Computed values

crystal  symmetry  system  experimental value  theory  remark  calculated E_gap [eV]
Ga3AlO6  R3  +1% biaxial strain in the (0001) plane  Al0.5Ga1.5O3 (alloy, monoclinic beta, C2/m): band gap 5.15 eV (film, XPS energy loss onset)  PBE0@PBE  -  5.20
AgMgP  P6̄2m, No. 189  -  -  HSEsol  doubtful: the step to a band edge, which was taken from another method's bands, may not hold here  0.00
ordered Ga₀.₅Al₀.₅As  P3m1, No. 156  -  -  DFT-LDA  -  0.99
GeSi₂  C2/m, No. 12  -  -  optB86b-vdW  -  0.54
SnSi₅C₆  P3m1, No. 156  -  -  HSE06@PBE  -  1.59
ordered W₀.₂₅Mo₀.₇₅O₃  Pm, No. 6  +1% isotropic strain within the (001) plane  -  PBE0  -  3.52
NbW3S8  Cm  -  -  LAK  -  0.00
CdRbI₃  P6₃mc, No. 186  -  -  DFT (PBEsol)  -  1.77
WSe₂  P6₃/mmc, No. 194  cell parameters taken from WS₂  unstrained WSe2 (layered bulk crystal, P63/mmc): band gap 1.32 eV (scanning tunnelling spectroscopy)  HSE06@PBE  -  0.85
SnS₂  Fd3̄m, No. 227  +2% strain along the [110] axis, no transverse cell relaxation  unstrained SnS2 (2H, P-3m1): band gap 2.2 eV (indirect)  DFT (r2SCAN)  -  1.46
half-Heusler SnCuMg  -  -  -  DFT (PBE)  -  0.00
C  R3̄, No. 148  -  C (diamond, Fd-3m): band gap 5.3 eV (0 K)  PBE0@PBE  -  5.30
Ga₂InPAs₂  P3m1, No. 156  -  -  optB88-vdW  -  0.00
CoNiAl2  Pm  -  -  DFT (PBE)  -  0.00
Rb2PdTe2  Immm  +3% biaxial strain in the (001) plane, other dimensions held  -  AM05  -  0.53
PbFCl-type SrFBr  -  -  -  B3LYP  -  6.85
BiAgNH  R3m, No. 160  -  -  rev-vdW-DF2  -  0.52
Al₃InZn₂O₈  Cm, No. 8  -  -  DFT (PBEsol)  -  2.03
BaCO₃  C2/m, No. 12  -  -  HSE06@PBE  -  6.14
GeS  -  nanosheet  -  hybrid DFT (HSE06)  -  2.41
Zn₄SSe₂Te  Pmm2, No. 25  uniaxially strained by -1% along [100]  -  HSE03  -  1.92
AlScY₂N₄  P2/m, No. 10  4 GPa  -  DFT (r2SCAN)  -  0.62
AlAuTeSe  Pmm2, No. 25  4 GPa  -  r²SCAN+D3(BJ)  -  0.00
MoSTe  P3̄m1, No. 164  -  -  DFT (PBE)  doubtful: the gap is so narrow that the bands may be crossed or inverted  0.01